DFT results

Q: What does DFT-PBEsol give for Hf₂Ba₂P₃Cl₃ (space group P-6m2, #187)?
A: The cell volume per atom is 23.8 Å3/atom.

Task: estimate the DFT-PBEsol result for Zr4CAs4 (space group I4/mmm) (at 0.5 GPa).
Answer: cell volume per atom 25.6 Å3/atom

Task: estimate the DFT-r2SCAN result for Ti₂LaKO₆ (space group Fm-3m, #225).
Answer: cell volume per atom 11.9 Å3/atom

Task: estimate the DFT (LDA) result for NbAlC₂ (space group P6₃mc, #186).
Answer: cell volume per atom 12.5 Å3/atom

Q: What does DFT-PBEsol give for MnCuSb (space group I-4m2, #119) (uniaxial [100] strain of -4.5%)?
A: The cell volume per atom is 17.6 Å3/atom.

Task: estimate the PET-MAD-S 1.6 (machine-learned potential) result for Al₄CuPt (space group P4/mmm, #123) (2 GPa).
Answer: cell volume per atom 16.4 Å3/atom

Q: What does DFT-PBE give for AlY₂ScO₆ (space group R3, #146)?
A: The cell volume per atom is 12.4 Å3/atom.

Q: What does PBE+D3(BJ) give for PtHfS₄ (space group P2/m, #10) (biaxial ε_∥ = +1.5%, (100) plane)?
A: The cell volume per atom is 20.1 Å3/atom.

Q: What does PET-MAD-S 1.6 (machine-learned potential) give for Na₄SbTaAs₄ (space group I222, #23)?
A: The cell volume per atom is 28.1 Å3/atom.

Task: estimate the PET-OMat-S (machine-learned potential) result for In₆P₅As (space group C222, #21).
Answer: cell volume per atom 27.0 Å3/atom

Q: What does SevenNet-l3i5 (machine-learned potential) give for Al₆Cu₄CoRu (space group P2/m, #10)?
A: The cell volume per atom is 13.8 Å3/atom.

Q: What does PET-OMat-S (machine-learned potential) give for K2TeCl6 (space group Fm-3m) (at 1 GPa)?
A: The cell volume per atom is 29.0 Å3/atom.
In experiments on K2TeCl6 (Fm-3m) at ambient pressure, the volume is 28.96 Å³/atom (diffraction).